Computed values

LAK run on V₃MoO₈ (#71) finished: magnetic moment = 0.42 μ_B/atom
PBE run on CsRbNa4B2O6 (Pmm2) finished: mean electronic dielectric constant ε∞ = 2.725, long-wavelength index of refraction (isotropic average) = 1.651
r²SCAN run on ordered In₀.₅Ga₀.₂₅Al₀.₂₅Sb (#8) finished: calculated minimum vertical band gap = 0.375 eV
LDA run on KSbSe₂ (#13), Bi-on-Se substitution (BiSe) (site 2 of 2), substitution level 1/16 (remark: doubtful: it includes the strain energy of another functional's geometry) finished: substitution energy = 2.06 eV
HSE06@PBE run on Ag3PS3 (R3c) finished: calculated band gap = 1.87 eV
r²SCAN run on TaMoSe₄ (#187), Bi-on-Se substitution (BiSe) (next to 3 Ta), substitution level 1/16 finished: electronic DOS in a window of about ±0.4 eV centered on the Fermi energy = 0.275 states/eV per atom
PBE+D3(BJ) run on antimony sulfoiodide (#62) finished: average volume per atom = 28.8 Å^3/atom; vs lab value: volume 29.49 Å³/atom (diffraction)
r²SCAN run on purple plague (AuAl₂), (1 1 1) surface, slab thickness = 6.9 Å finished: mean nearest-neighbor separation = 2.562 Å, z_max − z_min of the slab's atomic positions = 4.840 Å, shortest interatomic contact = 2.547 Å
PET-OMat-S (machine-learned potential) run on ordered Sb₂Se₁.₅Te₁.₅ (#12) finished: wavenumber of the lowest-lying optical phonon at the Brillouin zone centre (negative if imaginary) = 31.61 1/cm
LDA run on Li2Mo6P3Cl3 (Pm), sheet, 1 layer finished: calculated band gap = 0.17 eV
PBEsol run on Mg₃NH₃ (#221), neutral missing Mg atom (VMg), supercell of 56 atoms (remark: doubtful: the moment doesn't fit the electron count, so bands are partly filled on this k-mesh) finished: total magnetic moment per cell = 1.347 Bohr magnetons, maximum site-projected spin moment = 0.197 Bohr magnetons
AM05 run on MoNi4 (I4/m) finished: electronic DOS in a window of about ±0.2 eV centered on the Fermi energy = 1.071 states/eV per atom
PBEsol run on MoSi2-type TaNi₂, Ti-on-Ta substitution (TiTa), 20% Ti-doped finished: lattice parameter a = 3.119 Å, unit-cell parameter c = 7.785 Å, average of the 10 shortest interatomic distances from the doping site = 2.554 Å, per-atom volume change ΔV/V0 = -1.143 %
r2SCAN+SOC run on YRu₂P₂ (#139), (1 0 0) surface, slab thickness = 4.0 Å finished: calculated band gap = 0.00 eV
PET-OMat-S (machine-learned potential) run on Ta₂TiC₃ (#164), (10-10) surface, slab thickness = 8.1 Å finished: E_surf = 3.44 J/m2
PBEsol run on YScTaNbO₈ (#3) (remark: doubtful) finished: hole effective mass (harmonic mean over directions) = 2.362 mₑ
PBE run on TaTi₃Si₄ (#47), Zr-on-Ti substitution (ZrTi) (site 2 of 3), 16.7% Zr-doped finished: electronic DOS in a window of about ±0.4 eV centered on the Fermi energy = 0.579 states/eV per atom
PBE run on tantalum (#229), (1 1 1) surface, slab thickness = 4.7 Å finished: electron work function = 3.71 eV; vs lab value: work function 4.02 eV (bcc, single crystal, (111) face)
PBEsol run on Fe (Fm-3m), (110) surface, 9.6 Å film (remark: doubtful) finished: electron work function = 4.58 eV; vs lab value: Fe (phase not stated): work function 4.5 eV (single crystal, (110) face, stepped surface)
PBEsol run on GeSiN₂O (#4), neutral missing O atom (VO), 30-atom cell, μi = μi(pure element) finished: E_f = 4.36 eV
TPSS run on Mg5SSe3Te (Imm2), (100) surface, 8.6 Å film (remark: doubtful: it includes the strain energy of another functional's geometry) finished: E_surf = 0.41 J/m2
PBEsol run on ordered Hf₀.₅Zr₀.₅O₂ (#7), Y-on-Zr substitution (YZr), substitution level 1/4 finished: lattice parameter a = 5.197 Å, lattice parameter b = 5.189 Å, unit-cell parameter c = 5.301 Å, average of the 7 shortest interatomic distances from the doping site = 2.260 Å, per-atom volume change ΔV/V0 = 2.364 %
PBEsol run on ordered Hf₀.₂₅Zr₀.₇₅O₂ (#25), neutral Li interstitial defect (Liᵢ), supercell of 24 atoms finished: total magnetic moment per cell = 1 Bohr magnetons, maximum site-projected spin moment = 0.182 Bohr magnetons
PBE run on LiSrSbS₃ (#14), Ni-on-Li substitution (NiLi), substitution level 1/4 finished: lattice parameter a = 6.017 Å, lattice parameter b = 12.38 Å, unit-cell parameter c = 7.914 Å, average of the 4 shortest interatomic distances from the doping site = 2.327 Å, per-atom volume change ΔV/V0 = -1.895 %